crystal	symmetry	system	experiment	method	remark	theoretical bandgap energy [eV]
Ca3WO6	R-3	-	Ca3WO6 (P21/c): band gap = 3.6 eV (powder, diffuse reflectance)	DD-RSH-CAM	-	6.26
ZnCuBa2(10-11)	P63/mmc, #194	11.2 Å thick film	-	r2SCAN	-	0.00
Fe3Co5Pt	Imm2	-	-	PBEsol	-	0.00
Pd3Pt4Ru(100)	I4/mmm, #139	7.7 Å thick film	-	PBEsol	-	0.00
Al5NP3As	Imm2, #44	-	-	HSE12s	-	1.85
InIrO4(001)	P21/c, #14	13.1 Å thick film	-	PBEsol	-	0.00
Pd2Mg	Pnma, #62	-	-	HSE06	-	0.00
bismuth dioxide(001)	C2/c, #15	14.6 Å thick film	bulk BiO2 (C2/c): optical gap = 2.0 eV (at an unstated temperature)	r2SCAN+D3(BJ)	-	0.00
GaBeSiN3	Cc, #9	-	-	HSE06	-	5.67
AuAg4	I4/mmm	(110) surface, 4.1 Å film	-	PBEsol	-	0.00
Tl2MgSiTe4(100)	I-42m, #121	12.5 Å thick film	-	HISS	-	1.48
ordered Hf0.5Ti0.5VO4	Pm, #6	-	-	HSE06	-	2.21
TaMoN	R3m	(11-20) surface, 7.4 Å film	-	BEEF-vdW	-	0.00
Mn4AlC2As	P-6m2	(11-20) surface, 4.4 Å film	-	HISS	-	0.00
RuTa5(100)	C2/m, #12	9.7 Å thick film	-	PBEsol	-	0.00
ZnAg2Sr	R3m, #160	-	-	HSE06	-	0.00
InSiTe3	P-31m, #162	-	-	rev-vdW-DF2	-	0.21
InLa4Te3(100)	I4/mmm, #139	12.8 Å thick film	-	HSE12	-	0.00
AlZn2Au2(100)	Cmc21, #36	8.7 Å thick film	-	PBEsol	-	0.00
Ti2TaIr	P4/mmm	(110) surface, 4.4 Å film	-	HSE06	-	0.00
SnMnTl2Te4(100)	I-42m, #121	12.6 Å thick film	-	HISS	not the ground state	1.34
InRuLa(10-10)	P-62m, #189	12.9 Å thick film	-	r2SCAN+SOC	-	0.00
ZnBaS2	P42/m, #84	-	-	MGGAC	-	3.40
Zn4CuHf5(110)	P4/mmm, #123	9.2 Å thick film	-	HSEsol	-	0.00
MgCuInTe3	Cm	(010) surface, 6.6 Å film	-	HSE06	-	1.61
Ca2SrTe3(001)	Immm, #71	13.6 Å thick film	-	HSE06	-	2.13
Ti4SbN2S(11-20)	P-6m2, #187	4.8 Å thick film	-	HSE06	-	0.00
In2CuAgTe3S	Cm, #8	-	-	r2SCAN	-	0.15
Mn2Fe3Pt2Ni3	P4mm	(110) surface, 3.7 Å film	-	HSEsol	not the ground state	0.00
NiZr2P2(10-10)	P63/mmc, #194	6.5 Å thick film	-	PBEsol	-	0.00
RuW5Ta6(001)	Immm, #71	6.8 Å thick film	-	HSE06	-	0.00
ordered Zn0.5Hg0.5Te0.25Se0.75	Cm, #8	-	-	HSE06	-	0.00